Computed values

Task: estimate the HISS result for tetragonal ScPt8 [I4/mmm, tetragonal].
Answer: volume per atom 15.2 Å³/atom

Task: estimate the HSE06 result for rhombohedral LiNbO3 [R3c, rhombohedral].
Answer: volume per atom 10.5 Å³/atom
As measured, LiNbO3 (R3c) has a volume of 10.62 Å³/atom (293 K, diffraction).

Q: What does HSE06 give for LaCu2Al3 [P6/mmm]?
A: The volume per atom is 17.8 Å³/atom.

Task: estimate the vdW-DF2 result for trigonal ZrSnSe2Te2 [P3m1, trigonal].
Answer: volume per atom 33.0 Å³/atom

Task: estimate the LDA result for AlSiP [P3m1] (-3% uniaxial strain along [0001]).
Answer: volume per atom 19.6 Å³/atom

Q: What does r2SCAN give for tetragonal BaFeRhP2 [I-4m2, tetragonal]?
A: The volume per atom is 18.9 Å³/atom.

Q: What does BEEF-vdW give for SrCO3 [R3m] (+1% uniaxial strain along [1-100])?
A: The volume per atom is 13.8 Å³/atom.
As measured, unstrained SrCO3 (Pnma) has a volume of 12.95 Å³/atom (diffraction).

Task: estimate the HISS+SOC result for tetragonal Mg2LaZn2 [I4/mmm, tetragonal] (-2% biaxial strain in the (110) plane).
Answer: volume per atom 22.8 Å³/atom

Q: What does PBEsol give for tetragonal CaPtAl [P4/nmm, tetragonal]?
A: The volume per atom is 20.6 Å³/atom.
Measurements on CaPtAl (Pnma) find a volume of 19.82 Å³/atom (293 K, diffraction).

Task: estimate the SevenNet-l3i5 (machine-learned potential) result for tetragonal Sc2FeCuCo4C2 [I4/mmm, tetragonal] (at 2 GPa).
Answer: volume per atom 11.2 Å³/atom

Task: estimate the PET-OMat-S (machine-learned potential) result for Pb4SnSe2Te3 [R3m].
Answer: volume per atom 32.7 Å³/atom

Q: What does WC give for cubic In4LaY [F-43m, cubic]?
A: The volume per atom is 25.3 Å³/atom.

Task: estimate the r2SCAN result for WRu2Co [P4/mmm].
Answer: volume per atom 13.2 Å³/atom

Task: estimate the N12 result for orthorhombic CuAu [Pmma, orthorhombic].
Answer: volume per atom 14.5 Å³/atom
In experiments on CuAu (P4/mmm), the volume is 14.39 Å³/atom (diffraction).

Q: What does SevenNet-l3i5 (machine-learned potential) give for tetragonal SrCdIn2Ge [I4mm, tetragonal] (remark: doubtful: it relaxed to a cell whose proportions differ from the given one's by over 8%)?
A: The volume per atom is 27.4 Å³/atom.

Q: What does PBEsol give for SnSi3 [Cm] (+3% biaxial strain in the (001) plane)?
A: The volume per atom is 24.1 Å³/atom.